Simulation summary

| formula | space group | system | functional | result | experiment |
|---|---|---|---|---|---|
| h-BN | P63/mmc | +2.4% uniaxial strain along [1-100] | rev-vdW-DF2 | volume 9 Å³/atom | unstrained BN (P63/mmc): volume = 9.04 Å³/atom (diffraction) |
| CV2 | P-3m1 | +3% strain applied along the [0001] axis | HSE12 | lowest optical phonon at the zone centre (negative if imaginary) 177.0 cm⁻¹ | - |
| In2CuIrMg4 | P-6m2 | - | HSE12s | calculated band gap 0.0 eV | - |
| CuBa4NaC2O10 | I-42m | external pressure of 3 GPa | r2SCAN | change in volume -3.512 % | - |
| MoZrC2 | R3m | - | CHGNet 0.3.0 (machine-learned potential) | volume 15 Å³/atom | - |
| IrCu | I41/amd | - | LAK | volume 14 Å³/atom | - |
| Al2Cu2ZrY | P-6m2 | - | r2SCAN+SOC | energy of formation -0.4 eV/atom | - |
| BiScS2 | C2/c | -0.8% strain applied along the [010] axis | MACE-MPA-0 (machine-learned potential) | lowest optical phonon at the zone centre (negative if imaginary) 34.46 cm⁻¹ | - |
| NiTi3Co4 | Im-3m | - | r2SCAN | lowest optical phonon at the zone centre (negative if imaginary) 70.37 cm⁻¹ | - |
| Al5P3Se3 | Pmm2 | - | SCAN+rVV10 | calculated band gap 1.2 eV | - |
| InTa3 | Pm-3n | external pressure of 6 GPa | LDA | volume 17 Å³/atom | - |
| AlInAsSb | P-4m2 | - | HSE06 | calculated smallest direct gap 0.855 eV | - |